Calculated properties

The (121) surface of Li2BeGeO4 in I-4 was studied in DFT (r2SCAN) (remark: may be polar), where its surface energy γ equals 1.6 J m⁻². Within DFT (r2SCAN), the (010) facet of Th3Si2S in Immm, No. 71 is found to have a surface energy γ of 0.9 J m⁻². Co3Cs2S4 in Ibam, No. 72 was studied in DFT (r2SCAN), where its maximum local moment m_max equals 2.26 μ_B, its spontaneous magnetization equals 0.00 T and its E(lowest non-FM order) − E(FM) equals -152 meV per magnetic atom. Within DFT (r2SCAN), bcc tantalum is found to have a ΔHf of 0.0 eV atom⁻¹. Within r²SCAN+rVV10, the (105) surface of Nd2SiS in I41/amd is found to have a surface energy γ of 1.1 J m⁻². Within DFT (r2SCAN), the (0001) facet of Al5Zn12La2 in R-3m, No. 166 is found to have a surface energy γ of 0.9 J m⁻². Ba7Sr8SbO32 in P1, No. 1 was studied in r²SCAN0, where its ρ equals 5.15 g/cm^3 and its energy relative to competing phases equals 134 meV/atom. Ni5SiS2 in I4/mmm, No. 139 was studied in DFT (r2SCAN), where its volume equals 14 Å³ per atom. Within r²SCAN+rVV10, the (110) facet of gamma-copper(I) bromide is found to have a semilocal EA of 4.35 eV and an E_vac − E_VBM (semilocal DFT) of 5.24 eV. BaRu6O12 in P4/n was studied in DFT (r2SCAN), where its volume equals 12 Å³ per atom. Within hybrid DFT (HSE06), LiNdTi2O6 in Pmc21 is found to have a ρ of 5.10 g/cm^3 and an energy relative to competing phases of 16 meV/atom. AgGaTe2 (silver gallium telluride) in I-42d, No. 122 (spin polarization neglected) was studied in r²SCAN+rVV10, where its volume equals 30 Å³ per atom. In the lab, AgGaTe2 (I-42d) shows a volume of 29.51 Å³/atom (diffraction). Within DFT (r2SCAN), VZrO4 in P2/c, No. 13 is found to have a volume of 10 Å³ per atom. GdH2Cl in R-3m was studied in r²SCAN+rVV10, where its theoretical band gap of the free-standing monolayer equals 1.86 eV. Within DFT (r2SCAN), InSiO3 in P-31m is found to have a rigidity modulus of 56 GPa and an E-modulus of 147 GPa. TlF3 in Immm was studied in DFT (r2SCAN), where its ρ equals 7.47 g/cm^3 and its E_coh per atom equals 3.11 eV atom⁻¹. In experiments on TlF3 (orthorhombic, Pnma), the density is 8.65 g/cm³. Within DFT (r2SCAN), VLi7As4 in P42/nmc, No. 137 is found to have a rigidity modulus of 30 GPa and an E-modulus of 72 GPa. An interstitial H atom (H_i) in InY3N in Pm-3m, No. 221 was studied in DFT (r2SCAN), where its Eb of one added H atom equals -0.12 eV, its ΔV on adding one H atom equals 0.7 Å3 and its net spin moment change of the simulation cell after inserting one hydrogen atom equals 0.00 μ_B. Bi6Ga2Ca5 in Pbam, No. 55 was studied in r²SCAN+rVV10, where its total magnetic moment per atom equals 0.0 μ_B/atom. Within DFT (r2SCAN), PrCuSi in P63/mmc is found to have a Fermi velocity (RMS average) of 3.97 10⁵ m/s, an unscreened plasma frequency along a of 3.32 eV, a plasma frequency along the b axis of 3.32 eV and a c-axis plasma frequency of 1.59 eV. Bi3Cd2Ca2 in C2/m, No. 12 was studied in r²SCAN+rVV10, where its total magnetic moment per atom equals 0.0 μ_B/atom. Na6Sr18PbRu5O36 in P-3 was studied in DFT (r2SCAN), where its volume equals 14 Å³ per atom. GaNi3Mn in Immm, No. 71 was studied in DFT (r2SCAN), where its ΔHf equals -0.3 eV atom⁻¹. Within DFT (r2SCAN), Ru4TaHf3 in P4/mmm, No. 123 is found to have a total magnetic moment per atom of 0.0 μ_B/atom. The (010) surface of La3Ge5 in Fdd2 was studied in DFT (r2SCAN), where its WF equals 3.3 eV. The (11-1) facet of VKOF4 in P21/c, No. 14 was studied in DFT (r2SCAN), where its surface energy γ equals 0.1 J m⁻². Within r²SCAN+rVV10, antiperovskite TlY3C is found to have a volume of 23 Å³ per atom. Within DFT (r2SCAN), Bi2SrO4 in C2/m, No. 12 is found to have a ΔHf of -1.9 eV atom⁻¹. The (110) surface of AlSb in F-43m was studied in the study of adsorption in HSE06 (starting from r²SCAN+rVV10's structures), where its hybrid-DFT (HSE06) adsorption energy for *C equals 4.18 eV. Within DFT (r2SCAN), Cu2OsHf3 in P-3m1, No. 164 is found to have a ΔHf of -0.4 eV atom⁻¹. WMg3N4 in Pmn21, No. 31 was studied in hybrid DFT (HSE06), where its theoretical bandgap equals 4.8 eV. SmLiS2 in I41/amd, No. 141 was studied in DFT (r2SCAN) (remark: 4f moments left out), where its total magnetic moment per atom equals 0.0 μ_B/atom.